r2SCAN run on Al3CuRhPt (space group I4/mmm) (remark: doubtful: the cell and its end members may not have kept one structure) finished: alloy formation enthalpy from the P4/mmm parent compounds Rh2CuAl3 and Pt2CuAl3 = 8.857 meV atom⁻¹
HSE06 run on AgNO3 (space group R-3c), +4.5% [0001]/[11-20] shear strain finished: calculated minimum direct energy gap = 3.436 eV
PBEsol run on n = 2 Ruddlesden–Popper Ti2Sr3O7 (remark: without LO-TO splitting) finished: ω_max(Γ) = 683 1/cm
PBEsol run on TiCuAl2 (space group R3m) finished: K0 = 116 GPa
HISS run on CdBeSeTe (space group Pmm2), (100) plane strained biaxially by +0.5% finished: softest optical mode frequency at q = 0 (negative if unstable) = 72.16 1/cm
PET-MAD-S 1.6 (machine-learned potential) run on sphalerite ZnSe, (110) plane strained biaxially by +1% finished: V/N = 23.0 Å^3/atom; vs measured: unstrained ZnSe (F-43m): volume 22.76 Å³/atom (diffraction)
LDA run on SrTlSCl (space group R3m) finished: V/N = 28.3 Å^3/atom
PBEsol run on CdMgBa (space group P-6m2) finished: θD from elastic constants = 158.6 K